Computed values

Within DFT (PBEsol), IrGe (P6₃/mmc) is found to have a longitudinal speed of sound in a polycrystal of 4.699 km/s, a transverse speed of sound in a polycrystal of 2.281 km/s and an elastic Debye temperature of 302.8 K. In experiments on IrGe (Pnma), the Debye temperature is 160 K (polycrystal, calorimetric, T^3 term of normal-state low-temperature heat capacity). Within MACE-MPA-0 (machine-learned potential), Ta₆PtAl (Pm-3) (on the lattice of V6PtAl) is found to have a longitudinal speed of sound in a polycrystal of 5.854 km/s, a transverse speed of sound in a polycrystal of 2.877 km/s and an elastic Debye temperature of 400.1 K. RbCrS₂O₈ (P-3) was studied in DFT (PBEsol), where its longitudinal speed of sound in a polycrystal equals 4.375 km/s, its transverse speed of sound in a polycrystal equals 2.770 km/s and its elastic Debye temperature equals 377.8 K. Within r2SCAN meta-GGA, FeNi3 (I4/mmm) is found to have a longitudinal speed of sound in a polycrystal of 6.193 km/s, a transverse speed of sound in a polycrystal of 3.330 km/s and an elastic Debye temperature of 500.2 K. In experiments on FeNi3 (phase not stated), the Debye temperature is 400 K (calorimetric, approximate value, specific heat). Within PET-OMat-S (machine-learned potential), LiYNiSn (F-43m) is found to have a longitudinal speed of sound in a polycrystal of 4.881 km/s, a transverse speed of sound in a polycrystal of 2.896 km/s and an elastic Debye temperature of 367.2 K. NaCrSe₂ (P-3m1) was studied in DFT (PBEsol), where its longitudinal speed of sound in a polycrystal equals 4.441 km/s, its transverse speed of sound in a polycrystal equals 2.540 km/s and its elastic Debye temperature equals 308.2 K. Fe₃Au₈ (C2/m) was studied in DFT (PBEsol), where its longitudinal speed of sound in a polycrystal equals 3.614 km/s, its transverse speed of sound in a polycrystal equals 1.454 km/s and its elastic Debye temperature equals 195.7 K. LaLuMn2Al6 (Fm-3m) was studied in MACE-MPA-0 (machine-learned potential), where its longitudinal speed of sound in a polycrystal equals 5.535 km/s, its transverse speed of sound in a polycrystal equals 3.166 km/s and its elastic Debye temperature equals 391.9 K. FePdNi (C2/m) was studied in DFT (PBEsol), where its longitudinal speed of sound in a polycrystal equals 5.582 km/s, its transverse speed of sound in a polycrystal equals 2.806 km/s and its elastic Debye temperature equals 406.6 K. Within PET-OMat-S (machine-learned potential), NbPt₃ (Pm-3m) is found to have a longitudinal speed of sound in a polycrystal of 4.477 km/s, a transverse speed of sound in a polycrystal of 2.122 km/s and an elastic Debye temperature of 282.0 K. Within CHGNet 0.3.0 (machine-learned potential), face-centered cubic titanium is found to have a longitudinal speed of sound in a polycrystal of 4.481 km/s, a transverse speed of sound in a polycrystal of 1.152 km/s and an elastic Debye temperature of 151.0 K. As measured, Ti (P63/mmc) has a transverse speed of sound of 3.12 km/s. As measured, Ti (hcp, P63/mmc) has a longitudinal speed of sound of 6.067 km/s (polycrystal, textured rolled and annealed plate). As measured, Ti (phase not stated) has a Debye temperature of 420 K (calorimetric, from low-temperature heat capacity). Within MACE-MPA-0 (machine-learned potential), Sc₃Sn (Pm-3m) (on the lattice of Ti3Sn) is found to have a longitudinal speed of sound in a polycrystal of 6.603 km/s, a transverse speed of sound in a polycrystal of 3.653 km/s and an elastic Debye temperature of 462.4 K. Within DFT (PBEsol), MnIr₂Zn (P4/mmm) (remark: not the ground state) is found to have a longitudinal speed of sound in a polycrystal of 5.239 km/s, a transverse speed of sound in a polycrystal of 2.875 km/s and an elastic Debye temperature of 405.7 K. Within DFT-LDA, CuSnSb (F-43m) is found to have a longitudinal speed of sound in a polycrystal of 3.612 km/s, a transverse speed of sound in a polycrystal of 1.413 km/s and an elastic Debye temperature of 170.8 K. L21 MnCo₂Al was studied in PET-OMat-S (machine-learned potential), where its longitudinal speed of sound in a polycrystal equals 6.989 km/s, its transverse speed of sound in a polycrystal equals 3.860 km/s and its elastic Debye temperature equals 567.6 K. Within PET-OMat-S (machine-learned potential), A15 Zr₃Sn is found to have a longitudinal speed of sound in a polycrystal of 4.431 km/s, a transverse speed of sound in a polycrystal of 2.216 km/s and an elastic Debye temperature of 262.5 K. Within PET-OMat-S (machine-learned potential), NbPt2 (Fd-3m) is found to have a longitudinal speed of sound in a polycrystal of 4.827 km/s, a transverse speed of sound in a polycrystal of 2.536 km/s and an elastic Debye temperature of 329.5 K. Within MACE-MPA-0 (machine-learned potential), RhCoCdAl (F-43m) is found to have a longitudinal speed of sound in a polycrystal of 5.193 km/s, a transverse speed of sound in a polycrystal of 2.610 km/s and an elastic Debye temperature of 356.9 K. TaMoNiAl (F-43m) was studied in EAM (force field), where its longitudinal speed of sound in a polycrystal equals 4.084 km/s, its transverse speed of sound in a polycrystal equals 1.792 km/s and its elastic Debye temperature equals 240.7 K. Within MACE-MPA-0 (machine-learned potential), TiAu₃ (Pm-3m) is found to have a longitudinal speed of sound in a polycrystal of 3.299 km/s, a transverse speed of sound in a polycrystal of 1.218 km/s and an elastic Debye temperature of 157.8 K. Within SevenNet-0 (machine-learned potential), Hf₄BN₃ (Pm-3m) is found to have a longitudinal speed of sound in a polycrystal of 5.868 km/s, a transverse speed of sound in a polycrystal of 3.094 km/s and an elastic Debye temperature of 446.9 K. Within SevenNet-0 (machine-learned potential), V₆SnSb (Pm-3) is found to have a longitudinal speed of sound in a polycrystal of 5.339 km/s, a transverse speed of sound in a polycrystal of 2.494 km/s and an elastic Debye temperature of 337.7 K. Within PET-OMat-S (machine-learned potential), TiRuFeAl (F-43m) is found to have a longitudinal speed of sound in a polycrystal of 6.410 km/s, a transverse speed of sound in a polycrystal of 3.471 km/s and an elastic Debye temperature of 486.4 K. Within vdW-DF-C09, LiNbIrAl (F-43m) is found to have a longitudinal speed of sound in a polycrystal of 5.866 km/s, a transverse speed of sound in a polycrystal of 3.298 km/s and an elastic Debye temperature of 448.8 K.